DFT results

Calculations on fcc Co with r2SCAN meta-GGA yield an elastic tensor component C$_{12}$ of 173.8 GPa, an elastic tensor component C$_{44}$ of 163.0 GPa, a largest atomic spin magnetic moment of 1.875 μB, a VRH Poisson's ratio of 0.285, a longitudinal wave velocity of the polycrystalline aggregate of 6.225 km s⁻¹ and a transverse wave speed c$_T$ in a polycrystalline solid of 3.411 km s⁻¹. When it is measured, the C12 is 160 GPa (298 K), the C44 is 92 GPa (298 K) and the Poisson's ratio is 0.337 (β (fcc), 298 K). When Co (P63/mmc) is measured, the longitudinal speed of sound is 5.73 km/s (polycrystal) and the transverse speed of sound is 3.1 km/s (293 K). When Co (cubic close-packed (fcc), nanocrystalline, Fm-3m) is measured, the ordered moment is 1.8 μB (film, 21.6 nm, for Co, 300 K, SQUID magnetometry).